{"formula": "TaW4", "sg": "I4/m", "xc": "OFR2", "volume per atom [Å³/atom]": 16.0}
{"formula": "layered Li2MnO3", "sg": "C2/m, #12", "xc": "r2SCAN+U", "volume per atom [Å³/atom]": 8.2, "experiment": "volume 8.24 Å³/atom (diffraction)"}
{"formula": "Ge3Lu2ScY2", "sg": "R-3m, #166", "xc": "r2SCAN", "volume per atom [Å³/atom]": 23.2}
{"formula": "AlCo4Fe3", "sg": "P4/mmm, #123", "xc": "r2SCAN", "volume per atom [Å³/atom]": 11.4}
{"formula": "InN2Ni6Tl", "sg": "Fm-3m, #225", "xc": "r2SCAN", "volume per atom [Å³/atom]": 11.5}
{"formula": "Cd3Zr2", "sg": "I4/mmm, #139", "xc": "r2SCAN", "volume per atom [Å³/atom]": 21.4}
{"formula": "ZrSn", "sg": "Cmcm", "xc": "r2SCAN", "volume per atom [Å³/atom]": 23.1}
{"formula": "AsMn2O5", "sg": "Pnnm, #58", "xc": "r2SCAN+U", "volume per atom [Å³/atom]": 14.0}
{"formula": "Cu4Ga3OsTe8", "sg": "P-4, #81", "xc": "r2SCAN", "volume per atom [Å³/atom]": 26.9}
{"formula": "LaS2Sc", "sg": "R-3m, #166", "xc": "r2SCAN", "volume per atom [Å³/atom]": 21.3}
{"formula": "Hf4N9RbTa2", "sg": "Cmcm, #63", "xc": "r2SCAN", "volume per atom [Å³/atom]": 16.2}
{"formula": "La4GaIr3O12", "sg": "P-1", "xc": "r2SCAN", "volume per atom [Å³/atom]": 12.5}
{"formula": "Cs2W2O7 (cesium ditungstate)", "sg": "P-1, #2", "xc": "r2SCAN", "volume per atom [Å³/atom]": 22.0}
{"formula": "K2O4Sr3", "sg": "R-3m, #166", "xc": "r2SCAN+rVV10", "volume per atom [Å³/atom]": 18.5}
{"formula": "stannite-type copper cadmium tin selenide", "xc": "r2SCAN+rVV10", "volume per atom [Å³/atom]": 24.2, "experiment": "volume 24.26 Å³/atom (diffraction)"}
{"formula": "Ba2Bi2O5", "sg": "Pbam, #55", "xc": "r2SCAN", "volume per atom [Å³/atom]": 18.1}